{"formula": "Mn2CoB2", "sg": "#65", "xc": "r2SCAN+rVV10", "bulk modulus K [GPa]": 224}
{"formula": "CaSi2O5", "sg": "P-1", "case": "interstitial Na", "xc": "the study of a defect (r2SCAN, against HSE06's band edges, with one trapped carrier's self-interaction removed)", "formation energy of the defect with the Fermi level at mid-gap, under growth conditions that favour it [eV]": 2.64, "formation energy of the interstitial with the Fermi level at midgap, referenced to the pure element [eV]": 1.69}
{"formula": "CeVO3", "sg": "Pnma", "case": "(100) surface", "xc": "r2SCAN meta-GGA", "remark": "on (100), next to Ce, O and V", "E_FS(H2 dissociation, adjacent fragments, r²SCAN) [eV]": -0.46}
{"formula": "Mg3NiO4", "sg": "Pm-3m", "xc": "r2SCAN+U+rVV10", "theoretical density [g/cm^3]": 4.41, "E_compound − E_competing phases [meV atom⁻¹]": -5}
{"formula": "X2-Lu2SiO5", "sg": "C2/c", "case": "(10-1) surface", "xc": "r2SCAN meta-GGA", "surface energy [J/m2]": 1.15}
{"formula": "Sr5Nb4O15", "sg": "P-3m1", "lab value": "Sr5Nb4O15 (phase not stated): density = 5.49 g/cm³ (from XRD lattice parameters)", "xc": "r2SCAN+rVV10", "theoretical density [g/cm^3]": 5.51, "E_compound − E_competing phases [meV atom⁻¹]": 15, "cohesive energy E_c [eV atom⁻¹]": 6.58}
{"formula": "InAlO3", "sg": "#194", "case": "neutral oxygen vacancy defect", "xc": "HSE06 hybrid DFT", "net moment change per monovacancy (ΔM_vac) [Bohr magnetons]": 0.00}
{"formula": "MnFe14Ga", "sg": "#65", "xc": "r2SCAN meta-GGA", "theoretical density [g/cm^3]": 7.87, "E_compound − E_competing phases [meV atom⁻¹]": 37, "cohesive energy E_c [eV atom⁻¹]": 4.46, "density of states at the Fermi level [per eV per atom]": 0.71}
{"formula": "ZrTiMo", "sg": "#74", "case": "(001)-oriented surface", "xc": "r2SCAN meta-GGA", "surface energy [J/m2]": 2.17}
{"formula": "CuGe2As3", "sg": "#9", "case": "(11-1)-oriented surface", "xc": "r2SCAN meta-GGA", "surface energy [J/m2]": 0.71}
{"formula": "C5H3O5N3", "sg": "#33", "xc": "r2SCAN+rVV10", "G [GPa]": 7, "E [GPa]": 19}
{"formula": "BaRhSn", "sg": "#129", "xc": "r2SCAN meta-GGA", "remark": "the magnetic order is undecided", "total magnetic moment per atom [μB/atom]": 0.05}
{"formula": "Ti2Zn2In", "sg": "#65", "xc": "r2SCAN+rVV10", "remark": "the magnetic order is undecided", "maximum local magnetic moment [Bohr magnetons]": 0.17, "saturation magnetic polarisation J_s [T]": 0.00, "magnitude of the spin polarisation of the Fermi-level density of states [%]": 0.00, "magnetic energy difference ΔE = E_other − E_FM (lowest-energy other order) [meV per magnetic atom]": 0.0}
{"formula": "Mg3Nb6O11", "sg": "#164", "xc": "an optimally tuned hybrid with spin-orbit coupling", "calculated bandgap energy [eV]": 1.15}
{"formula": "CeAl4", "sg": "#139", "xc": "r2SCAN meta-GGA", "cell volume per atom [Å^3/atom]": 20.6}
{"formula": "Hg4BeSe5", "sg": "#82", "case": "aluminum at an interstitial site", "xc": "the study of a defect (r2SCAN+rVV10, against HSE06's band edges)", "formation energy of the defect with the Fermi level at mid-gap, under growth conditions that favour it [eV]": 0.40, "formation energy of the interstitial with the Fermi level at midgap, referenced to the pure element [eV]": -1.43}
{"formula": "Co8AlB15O32", "sg": "#1", "xc": "r2SCAN+U", "total magnetic moment per atom [μB/atom]": 0.00}
{"formula": "Sr3Ga2O6", "sg": "I4/mmm", "case": "interstitial Zn", "xc": "a hydrogen-like model (on r2SCAN's band mass)", "remark": "a hydrogen-like estimate", "depth of the donor charge transition level from the CBM [eV]": 0.02, "distance of the deepest charge transition level from the closer band edge [eV]": 0.09}
{"formula": "perovskite NaSbO3", "sg": "Pnma", "lab value": "NaSbO3 (ilmenite, R-3): band gap = 3.6 eV", "xc": "HSE06 hybrid DFT", "calculated bandgap energy [eV]": 3.02}
{"formula": "Gd2Tl3Sn3", "sg": "#47", "case": "(001)-oriented surface", "xc": "r2SCAN meta-GGA", "surface energy [J/m2]": 0.56}
{"formula": "HfAl4C4", "sg": "#164", "case": "pH: 7", "xc": "a Pourbaix diagram (r2SCAN, with tabulated energies of ions and oxides)", "energy above the Pourbaix hull at pH = 7 and E = 0 V [eV atom⁻¹]": 2.56, "dissolved plus gaseous atom fraction on an O- and H-free basis (pH = 7, E = 0 V) [%]": 44, "PBR based on oxygen-containing solid products (pH 7, 0 V)": 2.1}
{"formula": "RuSi15N32", "sg": "#148", "case": "(0001)-oriented surface", "xc": "r2SCAN meta-GGA", "surface energy [J/m2]": 3.44}
{"formula": "Ge2SiO6", "sg": "#72", "xc": "r2SCAN meta-GGA", "remark": "with most of the surface rearranged", "particle elongation (Gibbs–Wulff construction)": 1.02, "flatness of the crystal's equilibrium form": 1.093, "largest {hkl} Wulff area fraction [%]": 54, "weighted surface energy of the Wulff shape [J/m2]": 1.03, "formation energy at a particle size of 5 nm [eV atom⁻¹]": -2.011, "equilibrium crystal shape (ECS) sphericity Ψ": 0.88}
{"formula": "BaMg2N2", "sg": "P-3m1", "case": "(20-21) surface", "xc": "r2SCAN meta-GGA", "surface energy [J/m2]": 0.63}